First-principles data

As measured, VPt3 (I4/mmm) has a saturation moment per atom of 0.025 μB (4.2 K, high-field magnetization to 150 kOe). Calculations on TiAl3-type VPt₃ with HISS yield a magnetic moment of 0.31 μB per atom.
With PBEsol, we obtain for BaFe4O7 in P63/m (+2.25% uniaxial strain along [1-100], other dimensions held) (remark: not the ground state) a magnetic moment of 1.00 μB per atom.
Calculations on Fe6GaTl in P4/mmm with PBEsol yield a magnetic moment of 1.75 μB per atom.
Calculations on ScMn₂B₆ in No. 71 (ferromagnetic (010) sheets with alternating magnetization) with r2SCAN yield a magnetic moment of 0.00 μB per atom.
Calculations on Hf₂FeAl in No. 123 (moments aligned in the same direction) with AM05 yield a magnetic moment of 0.22 μB per atom.
Calculations on IrCoAl₂ in No. 123 with WC yield a magnetic moment of 0.05 μB per atom.
With HSE06, we obtain for Y₂Ru₂O₇ (yttrium ruthenate) in No. 227 (-1% strain applied along the [001] axis) (remark: doubtful: the cells may be in different spin or electronic states, so their differences needn't come from the stated change) a magnetic moment of 0.00 μB per atom.
With HSE06, we obtain for Cr₃Hf₂Ta₃C₈ in No. 10 (+3% strain applied along the [001] axis) a magnetic moment of 0.46 μB per atom.